Computed values

cobalt carbonate (space group R3̄c, no. 167) by vdW-DF3-opt2 → bulk modulus K 131 GPa; vs observed: bulk modulus 125 GPa (calcite structure, powder, 300 K, high-pressure energy-dispersive XRD)